Simulation summary

crystal & space group & functional & result & measured \\
\hline
AgPd$_4$Sb & C2/m & r²SCAN & ε″ (interband, 0.5 eV) 86; ε″ (interband, 0.75 eV) 47; ε″ (interband, 1 eV) 34; ε″ (interband, 1.25 eV) 27; ε″ (interband, 1.5 eV) 21; ε″ (interband, 2 eV) 15 & - \\
Zn$_2$Rh$_2$LaB & P4/mmm & r²SCAN & N(E$_F$) 0.25 per eV per atom & - \\
InPd$_2$Yb$_2$ & P4/mbm & r²SCAN & shear modulus G 30.8 GPa; modulus of elasticity 81.6 GPa; Poisson ratio 0.32; mass density 10.3 g cm⁻³; B 76.6 GPa; universal anisotropy factor A$_U$ 0.57 & - \\
Ga$_2$Ag$_2$Ca & P4/nmm & r²SCAN & E$_f$ -0.28 eV atom⁻¹ & - \\
ZnAg$_5$Mg$_4$ & P4/mmm & r²SCAN & bulk modulus B$_0$ 76 GPa & - \\
Ruddlesden-Popper FeSr$_2$O$_4$ & - & HSE06 & max. abs. magnetic moment per Fe atom (within atomic spheres) 3.52 μB & ordered moment = 3.5 μB (for Fe, the largest in a cycloid that falls to 1.9 μB, at 1.8 K, by neutron diffraction, on a powder) \\
Cs3Y2USe6 & C2/m & r2SCAN+rVV10 & hull distance 3 meV atom⁻¹; cohesive energy of the solid 4.67 eV atom⁻¹; mass density 5.44 g cm⁻³; SOC-corrected formation energy -1.891 eV atom⁻¹ & - \\
Rb6O2BrCl & Cmmm & r2SCAN+rVV10 & hull distance 30 meV atom⁻¹; cohesive energy of the solid 2.86 eV atom⁻¹; mass density 3.54 g cm⁻³ & - \\
Pd$_3$Ca$_2$O$_8$ & R$\bar{3}$m & r²SCAN & shear modulus G 47.3 GPa; modulus of elasticity 126 GPa; Poisson ratio 0.34; mass density 5.24 g cm⁻³; B 127 GPa; universal anisotropy factor A$_U$ 0.50 & - \\
Mn$_2$Ca$_2$O$_5$ & Pbam & r²SCAN & molecular-field ordering temperature 572 K; T$_{CW}$ -405 K; highest magnon speed 26 km/s & - \\
Rh$_5$LaSi$_2$ & Immm & r²SCAN & La-5d N(E$_F$) per eV per La atom 0.25; La-4f N(E$_F$) per eV per La atom 0.062; Rh-4d N(E$_F$) per eV per Rh atom 0.55; Si-3p N(E$_F$) per eV per Si atom 0.18 & - \\
ZnPd$_4$Sr$_2$As$_3$ & P$\bar{4}$m2 & r²SCAN & shortest Pd–As bond length 2.51 Å; shortest Pd–Zn bond length 2.53 Å; shortest Sr–As bond length 3.32 Å & - \\
InRuLa$_5$ & P4/mmm & r²SCAN & La-5d N(E$_F$) per eV per La atom 1.02; La-4f N(E$_F$) per eV per La atom 0.12; Ru-4d N(E$_F$) per eV per Ru atom 0.39; In-5s N(E$_F$) per eV per In atom 0.007; In-5p N(E$_F$) per eV per In atom 0.26 & - \\
La$_4$AsTe$_7$ & P$\bar{4}$m2 & r2SCAN+rVV10 & bulk modulus B$_0$ 61 GPa & - \\
KCsTe & P4/nmm & r2SCAN+rVV10 & mean atomic volume 46.2 Å³ per atom & - \\
AlRu$_3$Sc$_2$ & P6$_3$/mmc & r²SCAN & mean atoms-in-molecules (AIM) basin volume for Sc 11.1 Å3; mean atoms-in-molecules (AIM) basin volume for Ru 22.7 Å3; mean atoms-in-molecules (AIM) basin volume for Al 8.2 Å3 & - \\